DFT results

SnGe2S6 (Fdd2) by GW (G0W0@PBEsol) => calculated electronic band gap 3.73 eV
zincblende CdS, under biaxial strain of +3% in the (111) plane by DD-PBE0 => calculated electronic band gap 1.84 eV; vs expt.: unstrained CdS (sphalerite, F-43m): band gap 2.42 eV (298 K)
Cu2ZnSnS4 (I-42m), under uniaxial strain of +3% in the [100] direction, other dimensions fixed by r²SCAN0 => calculated electronic band gap 1.89 eV
TaRhCoCu (F-43m) by HSE06 => calculated electronic band gap 0.00 eV
RbInBr6 (P1) by HSE06 => calculated electronic band gap 3.60 eV
CuSn (P6/mmm) by HSE03 => calculated electronic band gap 0.00 eV
La2S2Se (Immm) by PBEsol => calculated electronic band gap 2.00 eV
Sc2B (R-3m), in the Y2B lattice by HSE06 => calculated electronic band gap 0.00 eV
LiMgPtSn (F-43m) by OFR2 => calculated electronic band gap 0.00 eV
Ru3Ga (I4/mmm), on the lattice of Mn3Ga by r2SCAN => calculated electronic band gap 0.00 eV
ordered In0.4Ga0.6N (I-4m2) by r²SCANh => calculated electronic band gap 1.48 eV; vs expt.: In0.4Ga0.6N (alloy, P63mc): band gap 2.05 eV (film, optical transmission)
AlBNP (P3m1) by M06-2X => calculated electronic band gap 4.32 eV